First-principles data

According to DFT-PBE, InGaAl4N6 (indium gallium aluminum nitride) in Cm (-2% (010) biaxial strain) has a volume of 11.3 Å3/atom.
According to PBE+D3(BJ), Mo1 S3 Se1 V1 in P3m1 has a cell parameter a of 3.182 Å, a c lattice constant of 11.93 Å, a mass per unit volume of 5.113 g/cm3 and an average nearest-neighbor distance ⟨dNN⟩ of 2.395 Å.
According to DFT-PBEsol, WTaAg2 in Imm2 has a volume of 17.0 Å3/atom.
According to DFT-PBE, In2Ga2AlN5 (indium gallium aluminum nitride) in Imm2 (+2% (001) biaxial strain) has an electron band mass of 0.12 mₑ.
According to DFT-PBE, Cd3 Cs2 P2 Se1 in P6/mmm (remark: doubtful: the cell is unstable against strain in DFT) has a C11 of 15.35 GPa, a C12 of 35.25 GPa, a C13 of 1.60 GPa, a C33 of 14.28 GPa and a C44 of 0.84 GPa.
At the DFT-PBE level, β-brass (CuZn) in Pm-3m (at 7.5 GPa) shows a cell parameter a of 2.906 Å, a mass per unit volume of 8.726 g/cm3, an average nearest-neighbor distance ⟨dNN⟩ of 2.516 Å, a minimum distance from Zn to its nearest neighbors of 2.516 Å, a distance from zinc to the furthest atom in its first coordination sphere of 2.516 Å and a volumetric change of -5.320 %. In experiments on CuZn (zhanghengite, Pm-3m) at ambient pressure, the density is 8.32 g/cm³ (calculated from X-ray cell). In experiments on CuZn (β', B2, Pm-3m) at ambient pressure, a = 2.94 Å (phase below 450 °C).
According to WC, In4GaN5 (indium gallium nitride) in R-3m has a calculated smallest valence-to-conduction band gap at the same k-point of 0.239 eV. Experimentally, Ga0.2In0.8N (alloy, P63mc) has a band gap of 0.98 eV (film, 10 K, photoluminescence).
At the SevenNet-0 (machine-learned potential) level, BiAs in R3m shows an E_form of -0.01 eV/atom.